DFT results

Q: What does MACE-MPA-0 (machine-learned potential) give for the (001) face of cadmium oxide (CdO) (Fm-3m, No. 225) (7.1-Å-thick slab)?
A: The surface energy is 0.53 J/m2.
Experiment gives CdO (Fm-3m) a mean surface energy of 0.5 J/m² (rough surface enthalpy from heat of dissolution of powder, heat of solution calorimetry).

Task: estimate the DFT-PBEsol result for the (11-20) face of delta-tungsten mononitride (P-6m2, No. 187) (8.5-Å-thick slab).
Answer: surface energy 2.06 J/m2

Task: estimate the vdW-DF-cx result for Nb2Br3Cl5 (P1).
Answer: formation energy -1.63 eV/atom

Q: What does DFT-PBEsol give for Hg2STe (R3m)?
A: The density of states within about 0.2 eV of the Fermi level is 0.093 states/eV per atom.

Task: estimate the DFT-PBE result for a (110) slab of gallium bismuthide (GaBi) (thickness t ≈ 9 Å).
Answer: calculated smallest direct gap 0.288 eV

Q: What does GFN1-xTB (tight binding) give for CSi₇ (P-4m2, No. 115)?
A: The density of states within about 0.4 eV of the Fermi level is 0.078 states/eV per atom.

Q: What does PBE+D3 give for a Si(Ga) center (site 2 of 5) in ordered GaP₀.₆As₀.₄ (R3m, No. 160) (1-in-15 replacement)?
A: The calculated widest gap near the Fermi level is 0.745 eV and the calculated gap between filled and empty levels is 0.000 eV.
As measured, undoped GaP0.6As0.4 (alloy, F-43m) has a band gap of 2.1 eV (300 K).

Task: estimate the PBEsol+D3(BJ) result for a two-dimensional (2D) nanosheet of Ge₂CO₂ (I-4m2, No. 119) (2 layers thick) (remark: doubtful).
Answer: hole mass (harmonic mean over directions) 0.548 m_e

Task: estimate the HSE06@PBE result for a two-dimensional (2D) nanosheet of ordered GaTe₀.₅Se₀.₅ (R3m, No. 160) (3 layers thick) (remark: doubtful).
Answer: electron affinity 3.62 eV

Task: estimate the GFN1-xTB (tight binding) result for ordered In₀.₆Al₀.₄P (Imm2, No. 44).
Answer: bulk modulus 69 GPa

Q: What does DFT (LDA) give for a V(Ta)× center in tantalum molybdenum nitride TaMoN₂ (P6₃/mmc, No. 194) (32-atom supercell, elemental reference states) (remark: doubtful: it includes the strain energy of another functional's geometry)?
A: The formation energy is 4.52 eV.

Task: estimate the HSEsol result for a V(N)× center (site 4 of 4) in Zn₂SnGeN₄ (Pc, No. 7) (32 atoms per supercell).
Answer: calculated widest gap near the Fermi level 1.478 eV, calculated gap between filled and empty levels 0.316 eV and largest spin moment on one atom 0.093 μB